Calculated properties

Formula & Space group & System & Functional & Remark & Result & lab value \\
\hline
chalcopyrite AGS & I-42d & uniaxial strain ∥ [001]: +0.75% & HSE06 & without LO-TO splitting & highest phonon wavenumber at q = 0 (without LO–TO splitting) 360 1/cm & unstrained AgGaS2 (I-42d): highest zone-centre phonon 368.3 cm⁻¹ (E(TO) mode) \\
AgGaGeSe4 & I-4 & - & PET-OMat-S (machine-learned potential) & - & mean atomic volume 26 Å3/atom & - \\
Ag2In & Cmcm & - & HISS & - & mean atomic volume 19 Å3/atom & - \\
open-framework elemental silicon (Si24) & - & uniaxial strain ∥ [010]: -0.8% & r2SCAN & - & mean atomic volume 22 Å3/atom & unstrained Si (Fd-3m): volume 20.02 Å³/atom (diffraction) \\
Ag2HgSiSe3Te & Cm & (001) biaxial strain, ε = +0.75% & vdW-DF3-opt2 & - & D(E) averaged from about 0.2 eV below to about 0.2 eV above E_F 0.072 states/eV per atom & - \\
Pb2Cd2S3Te & Pm & +4.5% axial strain along [010] at fixed cross-section & HISS & - & computed direct band gap 2.397 eV; strain energy per atom 10.74 meV/atom; uniaxial stress (tension positive) 2.452 GPa & - \\
beta-gallia & C2/m & uniaxial strain ∥ [010]: +1% & GW (G0W0@r²SCAN) & - & computed direct band gap 4.521 eV & unstrained Ga2O3 (β, C2/m): smallest direct gap 4.9 eV (ARPES) \\
Li3SbTe4 & I-42m & - & AM05 & - & mean atomic volume 32 Å3/atom & - \\
Cs3Na3H4F2 & Amm2 & - & vdW-DF2 & - & heat of formation -1.1 eV/atom & - \\
MgPbZnSnTe4 & P2/m & on the lattice of MgPbCdSnTe4 & HSE06 & - & computed energy band gap 0.0 eV & - \\
BeZn4S4Te & R3m & -3.6% uniaxial strain along [11-20] & HSE06 & - & lowest optical phonon frequency at Γ (imaginary shown as negative) 37.34 1/cm & - \\
Fr2LuInI6 & Fm-3m & - & PBEsol & - & single-crystal elastic constant C44 1.25 GPa; ν (Hill average) 0.361 & - \\
Zr2ZnIn & Pmmm & - & LDA & - & D(E) averaged from about 0.2 eV below to about 0.2 eV above E_F 0.690 states/eV per atom; mean Fermi velocity ⟨v_F⟩ 3.859 10⁵ m/s & - \\
LaPdZn2Al & Imm2 & - & AM05 & - & D(E) averaged from about 0.2 eV below to about 0.2 eV above E_F 0.709 states/eV per atom & - \\
B3N2As & R32 & - & r²SCAN+rVV10 & - & mean atomic volume 13 Å3/atom & - \\
BeZnTeSe & Cc & - & PBEsol+D3 & doubtful: it includes the strain energy of another functional's geometry & E_mix (ref. BeZnTe2 and BeZnSe2, both I-42d) 16.60 meV/atom & - \\
In4GaAs5 & Imm2 & -2% uniaxial strain along [100] & PET-OMAD-S (machine-learned potential) & - & lowest optical phonon frequency at Γ (imaginary shown as negative) 42.97 1/cm & - \\
Cd3SeC3 & P-6m2 & in the unit cell of Ca3SeC3 & r2SCAN & - & nearest-neighbor distance averaged over all atoms 2.135 Å; mean radius of the first coordination shell around the cadmium site 2.762 Å & - \\
In2AlAs2Sb & I-4m2 & at p = 3 GPa & PBEsol & - & computed direct band gap 0.246 eV & - \\
Ba2YO4 & I4/mmm & - & SevenNet-0 (machine-learned potential) & - & Hill shear modulus 40.40 GPa; Young's modulus (Voigt–Reuss–Hill average) 104.1 GPa; single-crystal elastic constant C11 150.0 GPa; single-crystal elastic constant C12 43.40 GPa; single-crystal elastic constant C13 49.50 GPa; single-crystal elastic constant C33 152.0 GPa & - \\
InLa2 & I4/mmm & - & HSE06 & - & computed energy band gap 0.0 eV & - \\
K3HF2 & Immm & - & r2SCAN & - & lowest optical phonon frequency at Γ (imaginary shown as negative) 104.9 1/cm; average high-frequency dielectric constant 2.140; direction-averaged n(0) 1.463 & - \\
Cs3NaMoWO8 & P3m1 & (0001) biaxial strain, ε = +0.5% & PBEsol & - & lowest optical phonon frequency at Γ (imaginary shown as negative) 25.16 1/cm; average high-frequency dielectric constant 2.884; direction-averaged n(0) 1.698; refractive index difference n_e − n_o 0.041 & - \\
Mo6GaSb & Pm-3 & - & PET-OMat-S (machine-learned potential) & - & heat of formation 0.0 eV/atom & - \\